Cs2RbTlPd2S4 (Cm), shear strain of +3.38% between the [001] and [010] directions
functional: r²SCAN
mean distance to the nearest neighbour: 2.746 Å
shortest distance from Rb to its first shell of neighbours: 3.431 Å
longest distance from Rb to its first shell of neighbours: 4.538 Å

PtPd2Cd (P4/mmm)
functional: GGA-PBEsol
elastic constant C33: 218.0 GPa
elastic constant C44: 79.01 GPa
Poisson's ratio (Hill average): 0.384
longitudinal speed of sound in a polycrystal: 4.240 km/s
transverse speed of sound in a polycrystal: 1.839 km/s
elastic Debye temperature: 247.6 K

LiHSe (Ama2)
functional: LDA
remark: without LO-TO splitting
highest zone-center phonon frequency: 2209 cm⁻¹

Fe3Pt6MnNi2 (C2/m)
functional: HISS
remark: not the ground state; doubtful: it relaxed to a cell whose proportions differ from the given one's by over 8%
density of states within about 0.4 eV of the Fermi level: 0.243 states/eV per atom
spin polarisation near the Fermi level: -22.22 %
largest spin moment on one atom: 4.424 μB
energy of mixing from FePt2Ni and FePt2Mn in the Cmmm structure: -13.19 meV/atom

Ta3WCo2 (Fmm2), +0.75% (001) biaxial strain
functional: PBEsol+DMFT
largest lasting moment of a d shell in the paramagnet: 0.100 μB
largest instantaneous moment of a d shell: 1.441 μB
mass enhancement of the quasiparticles: 1.075

ScPdAg (Fmm2)
functional: r²SCAN
density: 8.128 g/cm³
mean distance to the nearest neighbour: 2.812 Å
mean distance from Pd to its 10 nearest neighbours: 2.870 Å

LaYPd2O5 (Pm)
functional: GGA-PBEsol
mean electronic relative permittivity: 7.491
long-wavelength refractive index (mean over directions): 2.737

Ru7Al2 (P-3m1), fixed Fe7Al2 cell
functional: PBEsol+DMFT
largest lasting moment of a d shell in the paramagnet: 0.534 μB
largest instantaneous moment of a d shell: 1.610 μB
mass enhancement of the quasiparticles: 1.390

ScSe (P63/mmc)
functional: OFR2
volume: 20 Å³ per atom
experimental value: ScSe (Fm-3m): volume = 20.09 Å³/atom (diffraction)

CaAl2As2 (R-3m)
functional: GGA-PBEsol
elastic constant C44: 37.33 GPa
Poisson's ratio (Hill average): 0.238
longitudinal speed of sound in a polycrystal: 5.692 km/s
transverse speed of sound in a polycrystal: 3.337 km/s
elastic Debye temperature: 387.4 K

LaAu4In (F-43m)
functional: GGA-PBEsol
longitudinal speed of sound in a polycrystal: 3.277 km/s
transverse speed of sound in a polycrystal: 1.337 km/s
elastic Debye temperature: 164.5 K

BaSr5Ni2O8 (C2)
functional: GGA-PBEsol
volume: 16 Å³ per atom

LiHF (C2/m)
functional: GGA-PBEsol
remark: without LO-TO splitting
highest zone-center phonon frequency: 4154 cm⁻¹

Ba3In2O5Se (P4/mmm)
functional: mTASK
calculated smallest direct gap: 1.645 eV

Mg4Sc4ZnNi (Cmmm)
functional: HSE
elastic Debye temperature: 392.4 K

Au4Al3 (I4/mmm), shear strain of +1.8% between the [110] and [001] directions
functional: HSE
calculated band gap: 0.0 eV

Ti3C2N (P-3m1), uniaxial strain ∥ [1-100]: +1.6%
functional: GFN1-xTB (tight binding)
energy relative to the unstrained cell: 2.574 meV/atom
uniaxial stress, positive in tension: 5.107 GPa

AlGaNP (P1), uniaxially strained by +2.25% along [100], zero transverse strain
functional: GGA-PBEsol
energy relative to the unstrained cell: 3.976 meV/atom
uniaxial stress, positive in tension: 3.801 GPa

Cd3BeS3Te (R3m)
functional: PET-OMAD-S (machine-learned potential)
remark: without LO-TO splitting
highest zone-center phonon frequency: 465 cm⁻¹

HfZn3 (Pm-3m)
functional: GGA-PBEsol
formation energy: -0.2 eV per atom

HfAu2CuZn2 (C2/m)
functional: SevenNet-l3i5 (machine-learned potential)
volume: 17 Å³ per atom

Sr2Sb2O2S3 (C2/m), +1.2% (001) biaxial strain
functional: PBEsol+D3
volume: 21 Å³ per atom

MgAu5As (P4/mmm)
functional: MACE-MPA-0 (machine-learned potential)
formation energy: -0.2 eV per atom

SrAgLaIn (P4mm), fixed SrMgLaIn cell
functional: LAK
density of states within about 0.2 eV of the Fermi level: 0.771 states/eV per atom

VCo2Zn (P4/mmm), shear strain of +3% between the [110] and [001] directions
functional: HSE
lowest optical phonon at the zone centre (negative if imaginary): 172.8 cm⁻¹

CaLa2SnN (P4/mmm)
functional: SCAN+rVV10
density of states within about 0.4 eV of the Fermi level: 0.443 states/eV per atom

CaRhCoP2 (I-4m2), shear strain of +1.5% between the [110] and [001] directions
functional: LDA
density of states within about 0.2 eV of the Fermi level: 0.747 states/eV per atom
spin polarisation near the Fermi level: 3.47 %
largest spin moment on one atom: 0.475 μB

ZrV3Co2 (Fmm2)
functional: MACE-MPA-0 (machine-learned potential)
shear modulus (Hill average): 26.80 GPa
Young's modulus (Hill average): 75.47 GPa
highest zone-centre vibration of the computed cell: 219.9 cm⁻¹
Poisson's ratio (Hill average): 0.408
longitudinal speed of sound in a polycrystal: 4.913 km/s
transverse speed of sound in a polycrystal: 1.936 km/s

SrCO3 (R3m), -2.25% biaxial strain in the (11-20) plane
functional: HSE06+BSE
binding energy of the lowest direct exciton: 2.172 eV
refractive index at 589 nm with excitons: 1.773
experimental value: unstrained SrCO3 (Pnma): refractive index = 1.61 (at 589 nm)

ScAgCd2 (Fm-3m)
functional: GGA-PBEsol
remark: without LO-TO splitting
highest zone-center phonon frequency: 213 cm⁻¹

K2ThIBr5 (Cm)
functional: LAK
remark: doubtful: it includes the strain energy of another functional's geometry
formation energy: -2.1 eV per atom

MgScHf2N (P4/mmm)
functional: optB88-vdW
volume: 18 Å³ per atom